Computed values

When inverse Heusler CoSiTi2 (biaxially strained by +2% in the (001) plane) is calculated with MACE-MPA-0 (machine-learned potential), the volume is 13.7 Å³ per atom.

We ran r²SCAN on HfO6Zn2Zr (space group Fm-3m, cubic) and found that its energy of formation is -2.10 eV per atom.

When BaO6SnZr2 (space group Pmm2, orthorhombic) (biaxially strained by -3.6% in the (010) plane) is calculated with GGA-PBE, the longest distance from Sn to its first shell of neighbours is 2.369 Å and the strain normal to the (010) plane is 2.894 %.

When GeHf2O6 (space group C2, monoclinic) is calculated with LDA, the computed smallest direct gap is 4.269 eV.

When stannic oxide (space group P42/nmc, tetragonal) is calculated with AM05 (remark: doubtful: the cell is unstable against strain in DFT), the elastic constant C11 is 269.0 GPa, the elastic constant C12 is 239.5 GPa, the elastic constant C13 is 85.55 GPa, the elastic constant C33 is 240.1 GPa and the elastic constant C44 is -0.23 GPa.

We ran r²SCAN on Si2GeO6 (space group C222) and found that its volume is 14.5 Å³ per atom.

When α-quartz GeO2 (space group P3221) (+1.5% biaxial strain in the (11-20) plane, other dimensions held) is calculated with PBE0@PBE, the computed smallest direct gap is 5.838 eV. In experiments on unstrained GeO2 (hexagonal, quartz type, P3121), the band gap is 6.6 eV.

We ran AM05 on silicon dioxide (space group C2/c, monoclinic) (biaxially strained by -1.6% in the (010) plane) and found that its volume is 15.2 Å³ per atom. When unstrained SiO2 (C2/c) is measured, the volume is 17.22 Å³/atom (diffraction).

When Sn (space group Pm-3m) is calculated with WC, the mean Fermi velocity is 13.20 10⁵ m/s.

When CaMn2S3 (space group P-3m1, trigonal) is calculated with PBE+D2, the net moment is 1.62 μB per atom.

When As2Ru2Sr (space group I4/mmm, tetragonal) is calculated with GGA-PBEsol, the density of states within about 0.2 eV of the Fermi level is 0.342 states/eV per atom, the Drude plasma energy (mean over directions) is 3.469 eV, the Drude plasma energy (in the basal plane) is 3.212 eV, the Drude plasma energy (along c) is 3.934 eV, the resistivity times mean free path, ρλ (mean over directions) is 21.79 10⁻¹⁶ Ω m² and the resistivity times mean free path, ρλ (in the basal plane) is 24.50 10⁻¹⁶ Ω m².

We ran r²SCAN on Ru5Si3 (space group P63/mcm) and found that its density of states within about 0.4 eV of the Fermi level is 0.686 states/eV per atom.

When BaCClNS (space group P21/m, monoclinic) ([010] axis strained uniaxially by -1.5%) is calculated with GGA-PBE, the longest distance from Ba to its first shell of neighbours is 3.672 Å and the mean transverse strain is 0.656 %.

We ran SevenNet-0 (machine-learned potential) on LiORbS (space group P3m1, trigonal) and found that its elastic constant C11 is 32.33 GPa, its elastic constant C12 is 33.27 GPa, its elastic constant C13 is 17.16 GPa, its elastic constant C33 is 44.13 GPa and its elastic constant C44 is -22.10 GPa.

When cubic strontium cobaltate (biaxially strained by -3% in the (001) plane) is calculated with GGA-PBEsol, the computed band gap is 0.00 eV.

We ran GGA-PBEsol on Ti6InSb (space group P-6m2) (at 7.5 GPa) and found that its density of states within about 0.2 eV of the Fermi level is 1.042 states/eV per atom.